Computed values

transition-state theory on optB88-vdW//r2SCAN+rVV10 run on a-Si3N4 with 4.3 NH2/nm² and 4.3 NH/nm², reaction N-H* + IMe → N* and (IMe·H)* (IMe = 1,3-dimethylimidazol-2-ylidene), 1.16 nm² supercell, gas pressure 10 Pa (remark: r2SCAN+rVV10 missed its lab check on sticking probabilities; its edge-sharing tetrahedra may be unusually reactive; one patch of a glass that a learned potential made; the product can fall back, so it assumes a further step that takes 1 s; the slab has a lower form) finished: log10 of the net rate per site in s⁻¹ at 150 °C, ignoring competing reactions = -6.6, log10 of the net rate per site in s⁻¹ at 250 °C, ignoring competing reactions = -7.9, log10 of the net rate per site in s⁻¹ at 350 °C, ignoring competing reactions = -8.8, log10 of the net rate per site in s⁻¹ at 450 °C, ignoring competing reactions = -9.5
PBE0-D3(BJ) on r2SCAN+rVV10 geometries run on amorphous phase of SiO2, reaction Si-O + HF → Si-F + H-O of one molecule with one Si-O bond, one scissile bond of 1.63 Å selected for a low-lying transition state, with 4 O around the target Si and 2 Si around the leaving O, whose other bond is at 125° to it (remark: the same calculation in r2SCAN+rVV10 missed its lab check on reaction energies; a learned potential made the glass) finished: reaction energy relative to the gas-phase molecule and the pristine glass (negative = exothermic) = -0.79 eV
rev-vdW-DF2 run on a 4-atom Zn cluster on Si(111), with one H on each top Si atom, unreacted with the surface (remark: the same calculation in r2SCAN+rVV10 missed its lab check) finished: energy of the heaped or upright form less the flat-lying form = -0.18 eV
HSE06 on r2SCAN+rVV10 geometries run on antipolar orthorhombic (Pbca) HfO2 with Si on 6.25% of the cation sites, clamped to the polar phase's (001) plane at -3% biaxial strain, in its own lowest orientation, one quasi-random Hf30Si2O64 cell (remark: not checked against measurements) finished: total energy difference with respect to the Pca2_1 ferroelectric film = -32.3 meV per formula unit
r2SCAN meta-GGA run on MgIn (P4/mmm), r2SCAN lattice parameters and atomic positions finished: Fermi velocity averaged over the Fermi surface = 15.2 ×10⁵ m/s
PBEsol with a finer k-mesh on r2SCAN+rVV10 geometries run on short-circuited Pt(110)/wurtzite Al0.67Sc0.33N(0001)/Pt(110) capacitor, 8-cation-layer monodomain film, zigzag-chain ordering of the minority cation, abrupt interfaces, face-centered cubic platinum strained to match (remark: the same calculation in r2SCAN+rVV10 missed its lab check; the electrode is strained by up to 6.5%; includes any change in the interface's bonding) finished: electron barrier with polarization pointing away from the electrode minus that with it pointing toward the electrode = 0.15 eV
r2SCAN+rVV10 run on amorphous Al2O3 with 7.2 OH per 100 Å² of surface, reaction O-H* + GaMe3 → O-GaMe2* + CH4 (GaMe3 = trimethylgallium), A = 1.11 nm² per cell (remark: this method missed its lab check on barriers; one patch of a glass that a learned potential made; the slab has a lower form) finished: transition-state energy relative to the separated reactants = -0.90 eV
PBE0-D3(BJ)//ωB97X-D3(BJ) run on the gas-phase dissociative electron attachment e⁻ + EtNH2 → NHEt + H⁻, parent molecule: ethylamine (remark: not checked against measurements) finished: 0 K thermochemical limit for the reaction = 3.46 eV
ωB97M-V//ωB97X-D3(BJ) run on gaseous SiH2I, name: iodosilyl radical finished: weight of Si-centered 3p orbitals in the vertical-ionization hole orbital = 57 %, weight of I-centered 5p orbitals in the vertical-ionization hole orbital = 22 %, weight of Si-centered 3s orbitals in the vertical-ionization hole orbital = 11 %, weight of H-centered 1s orbitals in the vertical-ionization hole orbital = 6 %, RMS radius of the vertically ionized orbital = 1.9 Å
r2SCAN + Boltzmann transport with a constant mean free path run on PtPb4 (P4/nbm), r2SCAN lattice parameters and atomic positions (remark: not checked against measurements) finished: orbital MR (B ⊥ I, Bλ = 100 T nm, three-axis average) = 5.5 %, orbital MR (B ⊥ I, Bλ = 1000 T nm, three-axis average) = 100 %, orbital LMR at B × MFP = 100 T nm (mean of three axes) = 2.9 %, orbital LMR at B × MFP = 1000 T nm (mean of three axes) = 33 %
rev-vdW-DF2 run on H loss from SiH3OCH(CH2N(CH3)2)(CH3)* to give SiH2OCH(CH2N(CH3)2)(CH3)* + H* on the Ni/Si-terminated (111) facet of NiSi (remark: the saddle has no imaginary mode on a rigid slab; it probably has a faster way to split; DFT didn't follow the whole path) finished: silicon-hydrogen distance in the activated complex (bond being broken) = 1.73 Å, net charge on the adsorbate at the saddle point (Bader partitioning) = 0.02 e, ΔZPE‡ (forward) = -0.09 eV
HSE06-D3(BJ)//r2SCAN+rVV10 run on HfO2(-111) (monoclinic, chlorinated surface, 9.2 Cl/nm²), reaction Hf* + Cl* + HNMe2(g) → Hf(NMe2)* + HCl(g) at a top Hf atom (originally bonded to 4 O and 3 Cl), surface area of 1.31 nm² per cell (remark: not checked against measurements; includes the strain of a crowded layer; may include a rearrangement of the surface) finished: reaction energy ΔE for taking up the ligand = 0.59 eV
r2SCAN+rVV10 run on P42/nmc tetragonal Hf0.5Zr0.5O2, Y on 6.25% of cation sites, compensating O vacancies on 1.56% of O sites, coherent with the (001) plane of the polar phase at -1% biaxial strain, in its own most stable orientation, one SQS supercell (Hf15Zr15Y2O63) finished: effective CN of Y = 7.6, mean bond distance of Y to its bonded neighbours = 2.307 Å, effective CN of Hf = 6.5, mean bond distance of Hf to its bonded neighbours = 2.130 Å, effective CN of Zr = 6.8, mean bond distance of Zr to its bonded neighbours = 2.154 Å
RPBE-D3//r2SCAN+rVV10 run on SiH2Cl2 on the unhydroxylated, clean rutile TiO2(110) slab, associative (non-dissociative) adsorption at 0.87 nm⁻² (remark: not checked against measurements; depends on the slab's thickness; at best metastable, as a reacted form is lower in r2SCAN+rVV10) finished: Ead (negative values indicate attraction to the surface) = -0.65 eV
harmonic transition-state theory on rev-vdW-DF2 run on reaction Ti(CH3CH(CH2)CH3)CpCl2* → Ti(CH3C(CH2)CH3)CpCl2* + H* on Al-terminated Al3Ti(110) (remark: this method missed its lab check on barriers; the barrier may be too low, as DFT didn't follow the whole path) finished: log₁₀ of the forward rate constant kf (s⁻¹) at 200 °C = 5.6, log₁₀ of the forward rate constant kf (s⁻¹) at 300 °C = 6.9, log₁₀ of the forward rate constant kf (s⁻¹) at 400 °C = 7.8, base-10 logarithm of the per-site reverse rate constant in s⁻¹ at 300 °C and unit coverages = 10.1
r2SCAN meta-GGA run on InGaZnO4 (amorphous, low density, 5.24 g/cm³), O atom (bonded to 1 In, 1 Ga and 1 Zn; 3.39 Å from the defect) at an O vacancy (charge 0; the missing O was bonded to 1 In and 2 Zn; nearest metals Zn at 1.6 Å, In at 1.8 Å, Zn at 2.1 Å, Zn at 3.8 Å and In at 4.0 Å) (remark: not checked against measurements; a learned potential made the glass; with the core hole its sign may differ) finished: O 1s binding energy shift without final-state effects, relative to the O average in the defect-free film = -0.59 eV, O 1s BE shift (initial state only, same atom, defective minus pristine) = -0.35 eV
r2SCAN meta-GGA run on Ag5Pb2O6 (P-31m) finished: lattice constant a = 5.948 Å, c-axis lattice parameter = 6.465 Å; vs measured: a = 5.932, c = 6.41 Å (hexagonal layered, Kagome silver layers, powder, diffraction)
B2GP-PLYP-D3(BJ)//ωB97X-D3(BJ) run on the gas-phase dissociative ionization e⁻ + GaCl(NH2) → GaCl + NH2⁺ + 2 e⁻ (remark: not checked against measurements) finished: 0 K thermochemical limit for the reaction = 12.45 eV
r2SCAN+rVV10//rev-vdW-DF2 run on RuH(PF3)2* ⟶ RuH(PF3)* + PF3* dissociation on the mixed Ru/Si-terminated (110) facet of RuSi (CsCl type) (remark: the same calculation in rev-vdW-DF2 missed its lab check) finished: activation barrier relative to the adsorbed reactant = 1.15 eV
PBEsol on r2SCAN geometries run on titanium disilicide (TiSi2) (Fddd), Li in solid solution, Δμi ≤ 0 and vacancy E_f ≥ 0 as the only bounds on the rich limits, no limits from other compounds (remark: not checked against measurements) finished: equilibrium interstitial diffusion activation energy Q in the Ti-rich limit, measured from its lowest-energy site = 2.14 eV, equilibrium interstitial diffusion activation energy Q in the Si-rich limit, measured from its lowest-energy site = 2.21 eV
r2SCAN ΔSCF on r2SCAN+rVV10 geometries run on (2×2)-O/Ru(0001) (0.25 ML, hcp hollow), N atom (bonded to 2 C and Mo, and to Ru of the surface; one of 2 alike) of intact adsorbed Mo(NMe2)4, surface concentration Γ = 0.99 nm⁻² (remark: not checked against measurements; partly dissociated, with a bond stretched by over 18%) finished: core-level N 1s binding-energy shift (relative to N bonded to 2 C and Mo in gaseous Mo(NMe2)4, after adding the adsorbate-free surface's work function) = -0.07 eV, initial-state part of the N 1s shift (relative to N bonded to 2 C and Mo in gaseous Mo(NMe2)4, after adding the adsorbate-free surface's work function) = 2.22 eV, final-state (screening) part of the N 1s shift (relative to N bonded to 2 C and Mo in gaseous Mo(NMe2)4, after adding the adsorbate-free surface's work function) = -2.29 eV
B2GP-PLYP-D3(BJ)//ωB97X-D3(BJ) run on the gas-phase ion-pair formation e⁻ + ZrCl(OMe)2 → ZrCl(OMe)⁺ + OCH3⁻ + e⁻ (remark: not checked against measurements) finished: 0 K thermochemical limit for the reaction = 10.22 eV
r2SCAN meta-GGA run on amorphous In-Zn-O with In:Zn = 1:1, Zn atom (bonded to 4 O; 2.43 Å from the defect) at interstitial H (charge -1; as a hydroxyl; nearest metals Zn at 2.2 Å, Zn at 2.4 Å, In at 2.6 Å, In at 2.6 Å and In at 2.7 Å) (remark: such values missed their lab check; a learned potential made the glass; metals trap two of the electrons, and in HSE06 such forms are almost never as stable as charge +1; includes a lasting rearrangement of the glass) finished: C_Q (e²qQ/h) of ⁶⁷Zn = -17.5 MHz, ηQ = 0.25
HISS run on one added water molecule (whole or as two hydroxyls) in amorphous In-Zn oxide (In:Zn = 2:1), at a site beside a void where it rests at charge 0 as two hydroxyls, with O bonded to Zn at 1.94 Å, In at 2.18 Å, Zn at 2.23 Å, and O bonded to Zn at 2.20 Å, In at 2.20 Å, In at 2.21 Å, Fermi level at the conduction band minimum, against water vapour (remark: a learned potential made the glass; not checked against measurements, and a related check on crystals missed; without dispersion; one site in one model) finished: E_f (q = 0) = -0.64 eV